Simulation summary

CdZnO2 in Pmc21 by SevenNet-l3i5 (machine-learned potential) => arithmetic mean of the Voigt and Reuss shear moduli 26.72 GPa, Young's modulus (Voigt–Reuss–Hill average) 74.27 GPa, isotropic Poisson ratio (VRH) 0.390, polycrystalline longitudinal sound velocity 4.981 km s⁻¹, isotropic aggregate VS 2.116 km s⁻¹, elastic-constant Debye temperature TD 291.4 K
Ce2TeS in P4/mmm, (100) in-plane biaxial strain of +1%, no out-of-plane cell relaxation by GGA-PBEsol => average nearest-neighbor distance 2.994 Å, shortest S–X distance (X in the first shell) 2.994 Å, maximum distance from S to its first-shell neighbors 3.013 Å
Nb2CN in Imma, uniaxial strain ∥ [100]: -0.5% by GGA-PBE => maximum distance from C to its first-shell neighbors 2.232 Å, mean ε_trans 0.129 %
CoNiAl in F-43m by SevenNet-0 (machine-learned potential) => arithmetic mean of the Voigt and Reuss shear moduli 33.73 GPa, Young's modulus (Voigt–Reuss–Hill average) 93.89 GPa, elastic stiffness constant C11 183.0 GPa, elastic stiffness constant C12 125.2 GPa, elastic stiffness constant C44 37.42 GPa, isotropic Poisson ratio (VRH) 0.392
LiCu3In2 in P63/mmc by GGA-PBEsol (remark: doubtful: it includes the strain energy of another functional's geometry) => ΔE relative to the P-3m1 configuration -5.754 meV per atom
Al2AsN in P4/mmm, -4.5% uniaxial strain along [100] by PBE+D3(BJ) => density of states N(E) averaged over approximately EF ± 0.2 eV 0.144 states/eV per atom, strain energy per atom 18.12 meV per atom, uniaxial stress (tension positive) -10.76 GPa
HfVN2 in Pmmm, -0.75% biaxial strain in the (001) plane by GGA-PBE => density of states N(E) averaged over approximately EF ± 0.4 eV 0.350 states/eV per atom, largest on-site spin moment 1.747 μ_B, strain energy per atom 2.373 meV per atom, ⟨σ∥⟩ (tension positive) -4.763 GPa
löllingite-type ruthenium diarsenide by RPBE => arithmetic mean of the Voigt and Reuss shear moduli 102.2 GPa, Young's modulus (Voigt–Reuss–Hill average) 247.3 GPa, isotropic Poisson ratio (VRH) 0.210, polycrystalline longitudinal sound velocity 5.918 km s⁻¹, isotropic aggregate VS 3.584 km s⁻¹
Zr4CSb4 in I4/mmm, at the lattice parameters of Zr4CAs4 by GGA-PBEsol => average nearest-neighbor distance 2.484 Å, avg. 1NN shell distance (Sb site) 2.704 Å
SnO (tin monoxide) in Pmn21, (010)-plane biaxial strain: -3% by LDA => conduction-band effective mass 0.26 mₑ
BaPbSn2O6 in Pmm2 by MACE-MPA-0 (machine-learned potential) => lowest zone-centre optic mode frequency (negative when imaginary) 43.79 1/cm
Pt2GeSi in Pmn21, (010) in-plane biaxial strain of +2%, no out-of-plane cell relaxation by GGA-PBEsol => average nearest-neighbor distance 2.463 Å, shortest Pt–X distance (X in the first shell) 2.425 Å, maximum distance from Pt to its first-shell neighbors 3.053 Å
W4SeTe7 in Pm by r²SCAN+rVV10 (remark: doubtful: it includes the strain energy of another functional's geometry) => E_form -0.1 eV/atom
bcc tungsten by SevenNet-0 (machine-learned potential) => arithmetic mean of the Voigt and Reuss shear moduli 31.35 GPa, Young's modulus (Voigt–Reuss–Hill average) 90.89 GPa, elastic stiffness constant C11 366.9 GPa, elastic stiffness constant C12 267.1 GPa, elastic stiffness constant C44 22.76 GPa, isotropic Poisson ratio (VRH) 0.450 [lab value: shear modulus = 161 GPa (bcc), Young's modulus = 415 GPa (bcc), C11 = 523 GPa (single crystal, 293 K), C12 = 198 GPa (bcc, single crystal, 298 K), C44 = 160.6 GPa (bcc, 298 K), Poisson's ratio = 0.28 (polycrystal, 295 K)]
SrTiNi2As2 in R3m by GGA-PBEsol => E_form -0.7 eV/atom
InGaO2, sheet by GLLB-SC => theoretical energy gap 1.7 eV